Simulation summary

| formula | symmetry | case | measured | functional | remark | result |
|---|---|---|---|---|---|---|
| ordered In$_{0.75}$Ga$_{0.25}$P | Pmm2, No. 25 | - | In0.75Ga0.25P (P63mc): band gap 1.6 eV (nanostructure, 10 K, photoluminescence assigned to band-to-band emission) | PBEsol | - | computed min. direct gap 0.721 eV |
| α′-CoFe | - | - | volume 11.66 Å³/atom (diffraction) | revPBE | - | V/N 11.8 Å³ per atom |
| NaMnO2 | P-1 | -3% biaxial strain in the (001) plane, other dimensions held | unstrained NaMnO2 (P-1): ordered moment 2.92 μB (for Mn, neutron powder diffraction) | PBE | - | maximum spin magnetic moment on a single atom 3.728 μB |
| cubic lead titanate | - | - | a = 3.96 Å (cubic perovskite); PbTiO3 (P4mm): density 7.9 g/cm³ (single crystal) | LDA | - | a 3.889 Å; density ρ 8.553 g/cm3; average nearest-neighbor distance 2.106 Å |
| In3AlBi4 | P3m1 | - | - | PBEsol | doubtful | second-order elastic constant C$_{44}$ 13.38 GPa; polycrystalline Poisson's ratio ν (Hill average) 0.321; polycrystalline P-wave velocity 2.889 km s⁻¹; transverse wave speed c$_T$ in a polycrystalline solid 1.484 km s⁻¹; Debye temperature (elastic) 149.3 K |
| AgF | - | sheet | - | WC | doubtful | work function Φ 7.60 eV |
| Ti$_4$CN$_3$ | Pmmm, No. 47 | biaxially strained by -2% in the (010) plane | - | GFN1-xTB (tight binding) | - | V/N 9.1 Å³ per atom |
| Bi2FeAlO6 | R3 | -0.75% biaxial strain in the (0001) plane | - | LDA | - | computed energy band gap 0.99 eV |
| MnPtP | F-43m, No. 216 | - | - | PBEsol | - | lowest ω$_{opt}$(Γ) (< 0 if imaginary) 218.6 cm^-1 |
| MgFe2O4 | Fd-3m | - | ordered moment 3.89 μB (spinel, for Fe, Fe3+ on tetrahedral A site, 14 mol% Mg on A sites, neutron diffraction) | HSE06 | not the ground state | maximum spin magnetic moment on a single atom 4.056 μB |
| SnSi$_5$C$_6$ | P3m1, No. 156 | +4.5% strain along the [0001] axis, no transverse cell relaxation | - | PBEsol | - | average nearest-neighbor distance 1.943 Å; shortest Si–X distance (X in the first shell) 1.897 Å; maximum distance from Si to its first-shell neighbors 1.959 Å |
| WAl$_5$ | P6$_3$22, No. 182 | uniaxially strained by +0.8% along [0001] | - | LDA | - | density of electronic states g(E) within roughly 0.4 eV on either side of the Fermi level 0.181 states/eV per atom; strain energy per atom 0.837 meV atom⁻¹; applied uniaxial stress (σ > 0 for tension) 2.156 GPa |